Calculated properties

HgBe2S2Se in Imm2 by PBEsol → V/N 18 Å^3/atom
ilmenite-type MnSnO3 in R-3, (0001) in-plane biaxial strain of -1.5% by r2SCAN → V/N 12 Å^3/atom; vs lab value: unstrained MnSnO3 (R-3): volume 12.02 Å³/atom (diffraction)
HgZnO2 in P3m1 by vdW-DF-C09 → V/N 14 Å^3/atom
Cs4K2Mn2O7 in P2_1/c by PBE+U → V/N 23 Å^3/atom
BaSrIn4P4 in P-3m1 by PET-OMat-S (machine-learned potential) → V/N 28 Å^3/atom
ZnIn2SiO6 in R-3 by SevenNet-l3i5 (machine-learned potential) → V/N 11 Å^3/atom
LaNi2Sn2 in I4/mmm, P = 2 GPa by LDA → V/N 19 Å^3/atom
TaMo2 in I4/mmm by PBEsol → V/N 16 Å^3/atom
W in I4/mmm by r2SCAN → V/N 16 Å^3/atom; vs lab value: W (Im-3m): volume 15.85 Å³/atom (diffraction)
Mg2CdZnO4 in Cm by MACE-MPA-0 (machine-learned potential) → V/N 11 Å^3/atom
Mg3ZnS4 in Pm-3m, (001) in-plane biaxial strain of -1.5% by PBE → V/N 18 Å^3/atom
Ca3TiCAs2 in P-6m2 by PBEsol → V/N 22 Å^3/atom
ScB3N4 in Pmm2 by PBE+D3(BJ) → V/N 11 Å^3/atom
InGaPAs in R3m, (0001) in-plane biaxial strain of -1.5% by MACE-MPA-0 (machine-learned potential) → V/N 25 Å^3/atom
Ti2MoNbRu4 in Pmmm, (100) in-plane biaxial strain of -2.4% by PET-MAD-S 1.6 (machine-learned potential) → V/N 15 Å^3/atom
C14 ScRu2, (10-10) in-plane biaxial strain of +2.25% by PBEsol → V/N 16 Å^3/atom
Sn3Ge4Si3 in Cm, +0.8% biaxial strain in the (100) plane by GFN1-xTB (tight binding) → V/N 26 Å^3/atom
LuCo7O12 in Immm by PBE+U → V/N 9 Å^3/atom
FeCoPtNi in Pmmm, -1.5% uniaxial strain along [010] by EAM (force field) → V/N 12 Å^3/atom
MnAs in P6_3/mmc, from an initial WZ structure by optB88-vdW (remark: not the ground state) → V/N 20 Å^3/atom; vs lab value: MnAs (Pnma): volume 16.73 Å³/atom (diffraction)
Sn4S5Se3 in Cm, [010] axis strained uniaxially by +1.5% by PET-OMAD-S+D3(BJ) (machine-learned potential) → V/N 22 Å^3/atom
Sb2O3 in P-3m1, at 3 GPa by PBE → V/N 14 Å^3/atom; vs lab value: Sb2O3 (Fd-3m) at ambient pressure: volume 17.17 Å³/atom (diffraction)
InGaAs2 in Aem2, -0.5% uniaxial strain along [001] by revPBE → V/N 28 Å^3/atom
Ge2Si3C3Sn2 in R3m, (0001) in-plane biaxial strain of -2% by LDA → V/N 16 Å^3/atom
SnPI in Cm by r2SCAN → V/N 32 Å^3/atom
NbZr2TiSi4 in Pm by PBE → V/N 16 Å^3/atom
Hg3Sb2P4 in P-43m by MACE-MPA-0 (machine-learned potential) → V/N 27 Å^3/atom
AgBr in F-43m, +1% biaxial strain in the (001) plane by r2SCAN → V/N 30 Å^3/atom; vs lab value: unstrained AgBr (Fm-3m): volume 24.07 Å³/atom (diffraction)
BaSrZrSnO6 in F-43m, -1.2% biaxial strain in the (001) plane by PBEsol → V/N 14 Å^3/atom
L10 NiFe in P4/mmm, (001) in-plane biaxial strain of -1% by PBEsol → V/N 11 Å^3/atom; vs lab value: unstrained NiFe (P4/mmm): volume 11.49 Å³/atom (diffraction)
KLaHf2O6 in P4/mmm by SevenNet-0 (machine-learned potential) → V/N 14 Å^3/atom
L10-ordered FePt, P = 10 GPa by AM05 → V/N 13 Å^3/atom; vs lab value: FePt (P4/mmm) at ambient pressure: volume 13.70 Å³/atom (diffraction)